We ran optB86b-vdW on hcp Hf in P6_3/mmc and found that its volume is 21.8 Å³/atom. Experiment gives it a volume of 22.35 Å³/atom (diffraction).

We ran AM05 on cubic Laves phase NdIr2 and found that its volume is 18.1 Å³/atom. Experiment gives it a volume of 18.33 Å³/atom (diffraction).

We ran r2SCANh on Cs2HgCl4 in Pnma and found that its volume is 36.7 Å³/atom. Experimentally, Cs2HgCl4 (Pnma) has a volume of 35.38 Å³/atom (diffraction).

We ran LAK on B1 AgCl and found that its volume is 22.9 Å³/atom. As measured, it has a volume of 21.33 Å³/atom (diffraction).

When NbAu2 in P6/mmm is calculated with B3LYP, the volume is 18.0 Å³/atom. Experiment gives it a volume of 16.89 Å³/atom (diffraction).

When B11 ZrAg is calculated with revPBE+D3, the volume is 19.1 Å³/atom. Experiment gives it a volume of 19.85 Å³/atom (diffraction).

We ran rVV10 on NiAs-type NiS and found that its volume is 14.1 Å³/atom. As measured, it has a volume of 13.71 Å³/atom (300 K, diffraction).

When Ti5Ge3 in P6_3/mcm is calculated with rev-vdW-DF2, the volume is 15.9 Å³/atom. Experiment gives Ti5Ge3 (P63/mcm) a volume of 16.06 Å³/atom (diffraction).

When Na3AlF6 in P2_1/c is calculated with r2SCAN+D3, the volume is 11.3 Å³/atom. When it is measured, the volume is 11.75 Å³/atom (diffraction).

We ran BLYP on cubic TiBr4 (remark: it relaxed far from the starting structure) and found that its volume is 219.5 Å³/atom. In experiments on it, the volume is 35.67 Å³/atom (diffraction).

We ran optB86b-vdW on B2S3-I and found that its volume is 19.5 Å³/atom. As measured, it has a volume of 20.04 Å³/atom (diffraction).

We ran MACE-MPA-0 (a learned potential that was trained on PBE), at its own relaxed structure and not DFT's on Heusler Ru2TiSn and found that its volume is 15.3 Å³/atom.

When Bi-I is calculated with DFT-r2SCAN, the volume is 36.8 Å³/atom. In experiments on it, the volume is 35.38 Å³/atom (diffraction).

We ran r2SCAN+D4 on brownmillerite Sr2Co2O5 in Ima2 and found that its volume is 13.2 Å³/atom. As measured, Sr2Co2O5 (Ima2) has a volume of 13.36 Å³/atom (diffraction).

We ran DFT-r2SCAN on EuCdGeS4 in Ama2 and found that its volume is 24.0 Å³/atom.

We ran rev-vdW-DF2 on AlB2-type TiB2 in P6/mmm and found that its volume is 8.5 Å³/atom. Experiment gives TiB2 (P6/mmm) a volume of 8.59 Å³/atom (diffraction).